With PBE, we obtain for Hf3Co3Ge2Si (P-6) a density of states within about 0.2 eV of the Fermi level of 0.624 states/eV per atom, a spin polarisation near the Fermi level of 4.37 % and a largest spin moment on one atom of 0.226 μB. Calculations on Ti<sub>2</sub>NbTaSi<sub>4</sub> (Pmmm) (+0.8% biaxial strain parallel to (010)) with PBE (remark: doubtful: the k-mesh, or the interpolation on it, may be too coarse) yield a density of states within about 0.2 eV of the Fermi level of 0.542 states/eV per atom. Calculations on titanium digermanide (Immm) with PBE yield a density of states within about 0.2 eV of the Fermi level of 0.585 states/eV per atom, a mean Fermi velocity of 5.389 10⁵ m/s and an energy relative to the Fddd structure of 147.6 meV/atom. With LDA, we obtain for CoSiC (F-43m) a density of states within about 0.2 eV of the Fermi level of 0.425 states/eV per atom and a mean Fermi velocity of 5.278 10⁵ m/s. Calculations on TiHfSi (P6<sub>3</sub>/mmc) with PBEsol (remark: doubtful) yield a density of states within about 0.2 eV of the Fermi level of 0.359 states/eV per atom. Calculations on MnLi<sub>2</sub>Sn (Fm-3m) with LDA yield a density of states within about 0.2 eV of the Fermi level of 0.582 states/eV per atom, a mean Fermi velocity of 4.487 10⁵ m/s, a spin polarisation near the Fermi level of -48.02 % and a largest spin moment on one atom of 3.545 μB. With r2SCAN, we obtain for VWN<sub>2</sub> (Pmm2) (-2.4% axial strain in the [001] direction) a density of states within about 0.2 eV of the Fermi level of 0.458 states/eV per atom, a mean Fermi velocity of 4.132 10⁵ m/s, an energy relative to the unstrained cell of 10.84 meV/atom and a uniaxial stress, positive in tension of -15.40 GPa. Calculations on Re2S3Se (R3m) with r2SCAN yield a density of states within about 0.2 eV of the Fermi level of 0.789 states/eV per atom. Calculations on silver indium ditelluride (R-3m) with PBEsol yield a density of states within about 0.2 eV of the Fermi level of 0.541 states/eV per atom, a mean Fermi velocity of 6.409 10⁵ m/s, a Drude plasma energy (mean over directions) of 5.239 eV, a Drude plasma energy (in the basal plane) of 5.212 eV, a Drude plasma energy (along c) of 5.293 eV and a resistivity times mean free path, ρλ (mean over directions) of 13.28 10⁻¹⁶ Ω m². With revPBE, we obtain for wurtzite gallium bismide (P6<sub>3</sub>mc) (remark: doubtful) a density of states within about 0.2 eV of the Fermi level of 0.054 states/eV per atom. Calculations on Cu<sub>3</sub>Fe (Fm-3m) (keeping the Ni<sub>3</sub>Fe lattice) with BLYP yield a density of states within about 0.2 eV of the Fermi level of 0.517 states/eV per atom, a mean Fermi velocity of 4.591 10⁵ m/s, a spin polarisation near the Fermi level of -44.28 % and a largest spin moment on one atom of 2.664 μB. With PW91, we obtain for Fe3Co4Pt (Cmmm) a density of states within about 0.2 eV of the Fermi level of 0.629 states/eV per atom, a spin polarisation near the Fermi level of -45.30 % and a largest spin moment on one atom of 2.773 μB. With AM05, we obtain for TaCoTi (P3m1) a density of states within about 0.2 eV of the Fermi level of 1.515 states/eV per atom, a mean Fermi velocity of 1.905 10⁵ m/s, a spin polarisation near the Fermi level of 13.08 % and a largest spin moment on one atom of 0.443 μB. Calculations on WMo<sub>3</sub> (P2/m) (+0.75% biaxial strain parallel to (001)) with PBE yield a density of states within about 0.2 eV of the Fermi level of 0.589 states/eV per atom. With LDA, we obtain for merenskyite (palladium ditelluride) a density of states within about 0.2 eV of the Fermi level of 0.488 states/eV per atom and a mean Fermi velocity of 6.387 10⁵ m/s. Calculations on PtNiSi<sub>2</sub> (Pmn2<sub>1</sub>) (+1.6% biaxial strain parallel to (100)) with revPBE yield a density of states within about 0.2 eV of the Fermi level of 0.321 states/eV per atom. With LDA, we obtain for PtCuAl<sub>4</sub> (I422) (remark: doubtful) a density of states within about 0.2 eV of the Fermi level of 0.394 states/eV per atom. Calculations on NiZnN2Cl2 (Amm2) with rev-vdW-DF2 yield a density of states within about 0.2 eV of the Fermi level of 0.419 states/eV per atom. With PBE+D3(BJ), we obtain for 1T-platinum(IV) selenide (under 0.5 GPa) a density of states within about 0.2 eV of the Fermi level of 0.251 states/eV per atom. With PBE, we obtain for Hf2TiC2N (P3m1) a density of states within about 0.2 eV of the Fermi level of 0.216 states/eV per atom, a Drude plasma energy (mean over directions) of 4.853 eV, a Drude plasma energy (in the basal plane) of 5.215 eV, a Drude plasma energy (along c) of 4.032 eV, a resistivity times mean free path, ρλ (mean over directions) of 14.68 10⁻¹⁶ Ω m² and a resistivity times mean free path, ρλ (in the basal plane) of 12.70 10⁻¹⁶ Ω m². Calculations on Sc3YN (Pm-3m) with LDA yield a density of states within about 0.2 eV of the Fermi level of 1.525 states/eV per atom. With PBEsol, we obtain for Co<sub>2</sub>NiSi<sub>6</sub> (P-3m1) a density of states within about 0.2 eV of the Fermi level of 0.227 states/eV per atom. Experiment gives ScFeGe (P-62m) an ordered moment of 0.53 μB (for Fe, at 4 K, by neutron diffraction, on a single crystal). With LDA, we obtain for ScFeGe (P-62m) a density of states within about 0.2 eV of the Fermi level of 1.089 states/eV per atom, a spin polarisation near the Fermi level of -53.92 % and a largest spin moment on one atom of 1.876 μB. With rev-vdW-DF2, we obtain for Ge<sub>2</sub>Ga<sub>2</sub>Te<sub>5</sub> (R3m) (-0.75% biaxial strain parallel to (0001)) (remark: doubtful) a density of states within about 0.2 eV of the Fermi level of 0.297 states/eV per atom. Calculations on V2AlC MAX phase (P63/mmc) (+1% biaxial strain in the (0001) plane) with PBE yield a density of states within about 0.2 eV of the Fermi level of 0.586 states/eV per atom, an energy relative to the unstrained cell of 2.351 meV/atom and a mean in-plane stress, positive in tension of 3.280 GPa. Calculations on a 2D form of TaPtS<sub>4</sub> with r2SCAN yield a density of states within about 0.2 eV of the Fermi level of 0.538 states/eV per atom. With PBE, we obtain for BaCaVO<sub>4</sub> (I4mm) a density of states within about 0.2 eV of the Fermi level of 0.362 states/eV per atom, a spin polarisation near the Fermi level of 85.14 % and a largest spin moment on one atom of 0.780 μB. Calculations on CaPt<sub>5</sub> (P6/mmm) (+2% biaxial (11-20) strain at constant perpendicular cell length) with r2SCAN yield a density of states within about 0.2 eV of the Fermi level of 0.581 states/eV per atom. With LDA, we obtain for InVP2Br2 (P-6m2) a density of states within about 0.2 eV of the Fermi level of 0.573 states/eV per atom. Calculations on Hf<sub>2</sub>ZrTi<sub>2</sub>N<sub>5</sub> (R-3m) (+1.5% axial strain in the [0001] direction) with WC yield a density of states within about 0.2 eV of the Fermi level of 0.398 states/eV per atom. With LDA, we obtain for tantalum(IV) selenide (P6<sub>3</sub>/mmc) (keeping the TaS<sub>2</sub> lattice) a density of states within about 0.2 eV of the Fermi level of 0.645 states/eV per atom. Calculations on ZrTaC2 (R-3m) with rev-vdW-DF2 yield a density of states within about 0.2 eV of the Fermi level of 0.279 states/eV per atom and a mean Fermi velocity of 7.370 10⁵ m/s.